Simulation summary

Task: estimate the PET-OMat-S (machine-learned potential) result for RuCuAl (F-43m).
Answer: volume 16 Å³/atom

Q: What does DFT-PBE give for α-CdSO₄?
A: The volume is 13 Å³/atom.
Experiment gives it a volume of 12.12 Å³/atom (diffraction).